| Compound | Symmetry | Method | Result | expt. |
|---|---|---|---|---|
| Ag4BeF6 | Cc | HSE06 hybrid DFT | calculated least direct gap 2.34 eV; calculated band gap with spin-orbit coupling 2.29 eV | - |
| orthorhombic mercury zinc selenide HgZnSe2 | No. 33 | r²SCAN+rVV10 | bulk modulus 60 GPa | - |
| monoclinic Y2Ru2B2C | No. 12 | r2SCAN meta-GGA | absorption of a small sphere in water (400 to 700 nm) 13 μm²/μm³; absorption of a small sphere in water (700 to 1350 nm) 6.1 μm²/μm³ | - |
| orthorhombic Y-Rh-In compound YRhIn | No. 62 | r2SCAN meta-GGA | resistivity times mean free path along worst axis 50.6 ×10⁻¹⁶ Ω m² | - |
| tetragonal Cs4(SH)2Se | No. 139 | r²SCAN+rVV10 | mean Bader charge (Cs) 0.78 e; mean Bader charge (H) -0.04 e; mean Bader charge (Se) -1.43 e; mean Bader charge (S) -0.80 e | - |
| cubic Cu-Mn-In compound Cu2MnIn | No. 225 | r2SCAN meta-GGA | interband ε2 (0.5 eV) 15; interband ε2 (0.75 eV) 7.9; interband ε2 (1 eV) 6.0; interband ε2 (1.25 eV) 7.9; interband ε2 (1.5 eV) 22; interband ε2 (2 eV) 5.6 | - |
| cubic francium sodium cerium fluoride Fr2NaCeF6 | No. 225 | r²SCAN+U | energy above hull 0.0 meV/atom; density 5.96 g/cm³ | - |
| orthorhombic TlAg2PO4 | No. 23 | r2SCAN meta-GGA | field gradient Vzz (O) 7.92 ×10²¹ V/m²; field gradient's asymmetry (O) 0.61; quadrupole coupling size (O) 4.90 MHz; highest NQR line (O) 1.38 MHz | - |
| triclinic BaLaCoNbO6 | No. 1 | r²SCAN+U | electrons per atom (filled shells, Ba 5p) 5.9; band centre from the valence band top (filled shells, Ba 5p) -10.78 eV; electrons per atom (filled shells, La 5d) 1.1; band centre from the valence band top (filled shells, La 5d) -3.25 eV; electrons per atom (filled shells, La 4f) 0.2; band centre from the valence band top (filled shells, La 4f) -2.33 eV | - |
| tetragonal calcium copper oxide CaCuO2 | No. 123 | r2SCAN meta-GGA | shear modulus 74.8 GPa; Young's modulus 190 GPa; Poisson ratio 0.27; density 4.84 g/cm³; hydrostatic bulk modulus 127 GPa; universal anisotropy index 1.9 | bulk modulus 96 GPa |
| orthorhombic ZnMnO(AsO4) | No. 62 | r²SCAN+U | gap slope with pressure -43.8 meV/GPa; calculated gap slope with log volume 2.64 eV; log moment slope with log volume 0.06; hydrostatic bulk modulus 60.2 GPa | - |
| rhombohedral gold chromium sulfide AuCrS2 | No. 166 | r2SCAN meta-GGA | mean Bader charge (Au) 0.18 e; mean Bader charge (Cr) 1.41 e; mean Bader charge (S) -0.80 e | - |